compound	space group	case	functional	remark	result	experiment
RhPtCu3Al10	Pm	-	DFT (PBE)	-	theoretical energy gap 0.00 eV	-
ilmenite TiFeO3	R-3, #148	+3% biaxial strain in the (0001) plane, other dimensions held	vdW-DF-C09	-	DOS within ~0.2 eV of EF 0.502 states/eV per atom; spin polarization near EF -100 %; maximum local spin moment 3.632 μB	unstrained TiFeO3 (R-3): ordered moment 4 μB (for Fe, approximate, neutron diffraction)
Ca2Fe2O5 (calcium iron oxide)	Cc, #9	-	PBE+U	-	maximum local spin moment 4.210 μB	Ca2Fe2O5 (Pnma): ordered moment 4.5 μB (for Fe, 4.2 K)
V-Pd compound VPd3	Fmmm, #69	-	DFT (r2SCAN)	-	volume 14.5 A^3/atom	VPd3 (I4/mmm): volume 14.34 Å³/atom (diffraction)
Li3AgC2O6	C2/m, #12	at 12 GPa	HSE06@PBE	-	theoretical energy gap 4.17 eV	-
ordered Hf0.5Zr0.5O2	C2/m, #12	-	SCAN	doubtful: it includes the strain energy of another functional's geometry	formation energy per atom -3.84 eV per atom	-
Ba2Zr6BCl17	I4/m, #87	-2.4% biaxial strain in the (110) plane	DFT (PBEsol)	doubtful	direction-averaged hole mass mh (harmonic mean) 1.632 m0	-
CdCoSeTe	Cm, #8	-	DFT (PBE)	-	total magnetic moment per atom 0.00 Bohr magnetons per atom	-
TiGe (titanium germanide)	I-4m2, #119	-	PBE+SOC	-	formation energy per atom -0.30 eV per atom	-
Pt-Au-Ag compound Pt2AuAg	P2/m, #10	+3.6% shear strain between [010] and [001]	DFT (PBEsol)	-	average nearest-neighbour interatomic distance 2.775 angstrom; distance from gold to the closest atom in its first coordination shell 2.775 angstrom; maximum first-shell bond length around gold 2.885 angstrom	-
SnTiSi2O8	I-4m2, #119	-	DFT (PBE)	-	direction-averaged hole mass mh (harmonic mean) 2.041 m0	-
ordered YSc1.5In0.5N3	Cm, #8	-3.6% biaxial strain in the (001) plane, other dimensions held	DFT (PBE)	-	theoretical minimum direct band gap 0.450 eV	-
Ba2TiSnO6	P4/mmm	+1% biaxial strain in the (001) plane	DFT (PBEsol)	-	volume 13.5 A^3/atom	-
Ti-Ta compound TiTa7	P2/m, #10	-	SevenNet-0 (machine-learned potential)	without LO-TO splitting	highest phonon wavenumber at q = 0 (without LO–TO splitting) 151 cm^-1	-
Dy-Tb-Co-Au compound Dy2TbCoAu2	P21/m, #11	-	DFT (PBE)	-	volume 22.6 A^3/atom	-
GeSe	-	2D sheet, -1% biaxial strain in its plane	DFT (PBEsol)	without LO-TO splitting	highest phonon wavenumber at q = 0 (without LO–TO splitting) 235 cm^-1	-